Ti$_{2}$N$_{2}$O (Cmc2$_{1}$); PBE0; computed minimum direct band gap 4.085 eV
GaBN$_{2}$ (P-62m); GW (G0W0 from PBE); computed minimum direct band gap 3.655 eV
Na$_{4}$MgTe$_{2}$Cl$_{2}$ (I4/mmm), under uniaxial strain of -2.25% in the [110] direction, other dimensions fixed; PBEsol; computed minimum direct band gap 1.243 eV
goethite (HFeO$_{2}$) (Pnma); PBE0; computed minimum direct band gap 4.183 eV; maximum local spin moment 3.912 μ_B; vs expt.: ordered moment 4 μB (α (goethite), for Fe)
Bi$_{6}$Te$_{5}$Se (P3m1), [1-100] axis strained uniaxially by +2%; HSE06@PBE (remark: doubtful: the gap is so narrow that the bands may be crossed or inverted); computed minimum direct band gap 0.154 eV
SnGeTi2O8 (Pmmm); PBE+U; computed minimum direct band gap 1.740 eV
SnSi$_{2}$O$_{6}$ (C2); rev-vdW-DF2; computed minimum direct band gap 3.697 eV
Sc$_{4}$InN$_{5}$ (Immm); PBE0; computed minimum direct band gap 2.590 eV
Sr$_{2}$ZrSnO$_{6}$ (I4/m), +1.5% (001) biaxial strain; PBE0@PBE; computed minimum direct band gap 6.610 eV
1T-HfS2 (P-3m1); GW (G0W0 from LDA); computed minimum direct band gap 2.843 eV
SnSi11 (Cm), -2.25% uniaxial strain along [001]; PBE; computed minimum direct band gap 0.470 eV
hexagonal perovskite CsMgCl$_{3}$, -0.5% (0001) biaxial strain; PBE0@PBE; computed minimum direct band gap 7.237 eV; vs expt.: unstrained CsMgCl3 (P63/mmc): band gap 8.5 eV
Cs$_{2}$FBr (P4/mmm); WC; computed minimum direct band gap 4.433 eV
ScCu$_{2}$AlO$_{4}$ (P-3m1); HSE03; computed minimum direct band gap 3.394 eV
3R-WS2 (R3m); LDA; computed minimum direct band gap 1.907 eV; vs expt.: smallest direct gap 2.06 eV (3R, 77 K, A exciton transition energy, exciton binding not added)
PbZrO3 (P4mm), +1.5% biaxial strain in the (001) plane; HSE06@PBE; computed minimum direct band gap 3.543 eV